rutile O2Sn (P4_2/mnm) / GGA-PBE / density 6.611 g/cm³ / mean distance to the nearest neighbour 2.092 Å / lattice constant a 4.832 Å / lattice constant c 3.243 Å / shortest distance from Sn to another atom 2.092 Å; vs experiment: density = 6950 kg/m³ (tetragonal, 293 K), a = 4.74 Å
ZrCo6Ge3Si3 (P-6m2), -0.8% uniaxial strain along [1-100] / MACE-MPA-0 (machine-learned potential) / volume 12.7 Å³ per atom
CoNi (P2/m) / GGA-PBEsol / magnetic moment 1.12 μB per atom; vs experiment: CoNi (Fm-3m): saturation moment per atom = 1.2 μB (extrapolated to 0 K and infinite field, magnetic induction)
Ni3Cu3Sn2 (R3m), at 20 GPa / GGA-PBEsol / lattice constant a 4.060 Å / lattice constant c 19.93 Å / density 10.58 g/cm³ / mean distance to the nearest neighbour 2.476 Å / shortest distance from Ni to its first shell of neighbours 2.470 Å / longest distance from Ni to its first shell of neighbours 2.511 Å
10H-ZnS (P63mc), +1.6% biaxial strain in the (10-10) plane, other dimensions held / PET-MAD-S 1.6 (machine-learned potential) / energy relative to the unstrained cell 5.356 meV/atom / mean in-plane stress, positive in tension 2.637 GPa
wurtzite BeO, +3.38% [0001]/[11-20] shear strain / GW (G0W0@PBE) / calculated smallest direct gap 10.26 eV; vs experiment: unstrained BeO (wurtzite, P63mc): band gap = 10.59 eV
GaSb (I-4m2) / PET-MAD-S 1.6 (machine-learned potential) / volume 23.4 Å³ per atom
Al2SSe (P-6m2), constrained to the Ga2SeS lattice / PBE+D3 / calculated smallest direct gap 2.002 eV
Al4Cu3LiO8 (C2), -1% biaxial strain parallel to (010) / GGA-PBEsol / energy relative to the unstrained cell 1.531 meV/atom / mean in-plane stress, positive in tension -1.998 GPa
Ta2Se5 (Pmm2) / MACE-MPA-0 (machine-learned potential) / volume 26.4 Å³ per atom
InBi (Pmmn), -3% biaxial strain in the (001) plane, other dimensions held / GGA-PBEsol (remark: doubtful) / mean Fermi velocity 10.41 10⁵ m/s / energy relative to the unstrained cell 22.39 meV/atom
Cu3F12FeNa4 (Amm2) / PBE+U / volume 13.5 Å³ per atom
CaHfO3 (Pm-3m), constrained to the CaTiO3 lattice / GGA-PBEsol / mean distance to the nearest neighbour 2.081 Å / mean distance from the Hf site to its 6 nearest neighbours 1.922 Å
AgCoCu6 (P4/mmm), -1% biaxial strain parallel to (001) / EAM (force field) / energy relative to the unstrained cell 0.724 meV/atom / mean in-plane stress, positive in tension -0.966 GPa
AsGePZn (R3m) / PET-OMat-S (machine-learned potential) / volume 22.3 Å³ per atom
AlN2Y (P3m1) / GGA-PBEsol / hole mass (harmonic mean over directions) 0.419 m_e
MgNd (P4/mmm), -1% biaxial strain in the (001) plane / GGA-PBEsol / magnetic moment 0.00 μB per atom
Sc4InAlN6 (C2/m) / GGA-PBE (remark: doubtful) / mean electronic relative permittivity 9.234 / long-wavelength refractive index (mean over directions) 3.039
BiSe4Ta (P-6m2), -0.75% biaxial strain parallel to (0001) / PBE+D3(BJ) / lattice constant a 3.529 Å / lattice constant c 13.26 Å / density 8.192 g/cm³ / mean distance to the nearest neighbour 2.748 Å / shortest distance from Bi to its first shell of neighbours 2.875 Å / longest distance from Bi to its first shell of neighbours 2.875 Å
AgLi (P3m1), ε_[11-20] = +3%, uniaxial / WC / volume 16.9 Å³ per atom; vs experiment: unstrained AgLi (Pm-3m): volume = 15.90 Å³/atom (diffraction)
CdI2-type S2Si / HSE06 hybrid DFT / calculated smallest direct gap 2.866 eV
Cd4SSeTe2 (Pm), ε_[010] = +1%, uniaxial / GGA-PBE / energy relative to the unstrained cell 0.342 meV/atom / uniaxial stress, positive in tension 0.393 GPa
HfW2GeO8 (P4/mmm) / r2SCAN meta-GGA (remark: doubtful: it includes the strain energy of another functional's geometry) / formation energy -2.12 eV per atom
BaZrAl8 (C2/m), +1.2% uniaxial strain along [010] / GGA-PBEsol / volume 20.5 Å³ per atom